At the PET-OMAD-S (machine-learned potential) level, Cu$_{2}$HgPbS$_{2}$Se$_{2}$ (Fmm2) shows a volume per atom of 23 Å^3/atom.
According to r2SCAN meta-GGA, Zr$_{2}$N$_{2}$O (I4/mmm) has a volume per atom of 18 Å^3/atom.
According to MS-B86bl, AgZr3 (I4/mmm) has a volume per atom of 21 Å^3/atom. Experiment gives AgZr3 (P4/mmm) a volume of 20.78 Å³/atom (diffraction).
According to DFT (PBEsol), YAuAgAl (Imm2) has a volume per atom of 19 Å^3/atom.
At the DFT (PBEsol) level, Na$_{2}$YAgI$_{2}$Br$_{4}$ (P1) shows a volume per atom of 33 Å^3/atom.
According to r2SCAN meta-GGA, Fe2Pd (Cmmm) (remark: doubtful: it relaxed to a cell whose proportions differ from the given one's by over 8%) has a volume per atom of 13 Å^3/atom.
According to r2SCAN+rVV10, eta-manganese(II) nitride (+1.5% (001) biaxial strain) has a volume per atom of 11 Å^3/atom.
At the HSE06 hybrid DFT level, PbGeSi3 (R3m) shows a volume per atom of 24 Å^3/atom.
At the r2SCAN+D3(BJ)-ATM level, aluminum (Al) (Cmcm) shows a volume per atom of 17 Å^3/atom. In the lab, Al (Fm-3m) shows a volume of 16.41 Å³/atom (diffraction).
At the r2SCAN meta-GGA level, GaAl$_{6}$Sb$_{7}$ (R3m) shows a volume per atom of 29 Å^3/atom.
According to DFT-LDA, wurtzite BeO (P63mc) (+2% biaxial strain in the (10-10) plane) has a volume per atom of 7 Å^3/atom. When unstrained BeO (P63mc) is measured, the volume is 6.90 Å³/atom (diffraction).
According to r2SCAN meta-GGA, ScGaAl2N4 (Cmmm) (+1% biaxial strain in the (100) plane) has a volume per atom of 10 Å^3/atom.
At the DFT (PBEsol) level, ZrVCo (Imma) shows a volume per atom of 15 Å^3/atom.
According to DFT (PBEsol), Sn$_{4}$Ge$_{2}$SeTe$_{5}$ (P3m1) has a volume per atom of 29 Å^3/atom.
At the r2SCAN+D3(BJ)-ATM level, Hf$_{5}$Se (C2/m) shows a volume per atom of 21 Å^3/atom.
According to HSE06 hybrid DFT, Cs$_{4}$BaSr$_{3}$Bi$_{4}$ (I$\bar{4}$2m) (-1.6% (001) biaxial strain) has a volume per atom of 51 Å^3/atom.